First-principles data

1. BaWO3 (Pm-3m): PET-OMAD-S (machine-learned potential) bulk modulus 203 GPa
2. SrCaCu2O4 (strontium calcium copper oxide) (I4/mmm): PW91 volume 12.9 Å³ per atom
3. AlGaNP (P3m1), -1.2% uniaxial strain parallel to [11-20]: DFT-LDA energy relative to the unstrained cell 0.974 meV/atom, uniaxial stress, positive in tension -1.481 GPa
4. K2IBr (P4/mmm): r²SCAN+D4 formation energy -1.93 eV per atom
5. SnS (tin sulfide) (Pnma), biaxial ε∥ = +3%, (100) plane: HSE06@PBE computed smallest direct gap 1.353 eV [measured: unstrained SnS (orthorhombic, Pnma): smallest direct gap 1.3 eV (bulk)]
6. RuCePO (P4/nmm), under 20 GPa pressure: DFT (PBE) (remark: doubtful: the run may have ended in a false, metastable or unconverged electronic or spin state) largest spin moment on one atom 0.000 μB
7. Zn4TeSSe2 (P3m1), +2% biaxial strain in (0001), no Poisson relaxation: DFT (r2SCAN) mean distance to the nearest neighbour 2.461 Å, shortest distance from Te to its first shell of neighbours 2.589 Å, longest distance from Te to its first shell of neighbours 2.662 Å
8. Co4GeSi3 (R3), +1% uniaxial strain along [0001]: DFT (PBEsol) lattice constant a 6.253 Å, lattice constant c 7.809 Å, density 7.396 g/cm³, mean distance to the nearest neighbour 2.319 Å, shortest distance from Ge to its first shell of neighbours 2.367 Å, longest distance from Ge to its first shell of neighbours 2.762 Å
9. wurtzite InSb: DFT (PBEsol) formation energy -0.07 eV per atom [measured: InSb (F-43m): formation enthalpy -31.13 kJ/mol (298 K)]
10. InAlPAs (Pmm2), +3% shear strain between [100] and [001]: rSCAN mean electron effective mass 0.30 electron masses
11. GaAgOS (P3m1): DFT (PBEsol) (remark: doubtful) mean Fermi velocity 2.593 10⁵ m/s
12. In2AlGaO6 (indium aluminum gallium oxide) (R3), [1-100]–[0001] shear strain: +2.25%: HSE06@PBE computed smallest direct gap 3.774 eV
13. Mo3ReS8 (molybdenum rhenium sulfide) (P-6m2), under 1.5 GPa pressure: PBE+D3(BJ) change in volume -2.599 %
14. TiVO4 (titanium vanadium oxide) (P21/c): revPBE density of states within about 0.4 eV of the Fermi level 0.413 states/eV per atom, spin polarisation near the Fermi level 95.00 %, largest spin moment on one atom 0.933 μB
15. ScAlO3 (scandium aluminum oxide) (R32), same cell size and shape as GaAlO3: mBJ computed smallest direct gap 6.200 eV
16. Sr2ZrOsO6 (strontium zirconium osmium oxide) (P4/mmm): MACE-MPA-0 (machine-learned potential) elastic constant C44 54.54 GPa
17. AgCd2AlS4 (silver cadmium aluminum sulfide) (Pmn21), biaxial ε∥ = +2%, (001) plane: DFT (PBEsol) energy relative to the unstrained cell 5.318 meV/atom, mean in-plane stress, positive in tension 1.984 GPa
18. HfSiO4 (I-4m2), +0.75% biaxial strain in the (001) plane: SevenNet-l3i5 (machine-learned potential) volume 11.6 Å³ per atom [measured: unstrained HfSiO4 (I41/amd): volume 10.73 Å³/atom (diffraction)]
19. Ti-Ta-Ru-Cu compound TiTaRuCu (P4mm): DFT (PBEsol) elastic Debye temperature 351.4 K
20. Ti-Co compound TiCo (Pm-3m), biaxial ε∥ = +0.75%, (001) plane: PET-OMat-S (machine-learned potential) lowest optical phonon at the zone centre (negative if imaginary) 214.3 cm⁻¹
21. MgRuP2 (magnesium ruthenium phosphide) (R3m): rSCAN (remark: doubtful: the average over energy may be far from the value at the Fermi level itself, and can even change the other way) density of states within about 0.2 eV of the Fermi level 0.794 states/eV per atom
22. willemite-II Si3N4 (I-43d): PBE+D3 computed band gap 4.12 eV [measured: Si3N4 (amorphous): band gap 5.0 eV (298 K)]
23. wurtzite BP (P63mc), under 2.5 GPa pressure: DFT-LDA computed smallest direct gap 2.729 eV [measured: BP (F-43m): smallest direct gap 4.25 eV (film, photo- and electroreflectance)]
24. diamond-structure Pb (Fd-3m): DFT (PBEsol) density of states within about 0.2 eV of the Fermi level 0.277 states/eV per atom, mean Fermi velocity 8.233 10⁵ m/s, shear modulus (Hill average) 8.87 GPa, Young's modulus (Hill average) 24.29 GPa, elastic constant C11 37.19 GPa, elastic constant C12 27.61 GPa [measured: Pb (fcc, Fm-3m): shear modulus 5.5 GPa, Young's modulus 16 GPa (298 K)]